| Crystal | Space group | Theory | Volume [Å^3/atom] | expt. |
|---|---|---|---|---|
| orthorhombic Li2 O2 Pd1 | Immm | DFT (PBE) | 10.6 | volume 10.41 Å³/atom (diffraction) |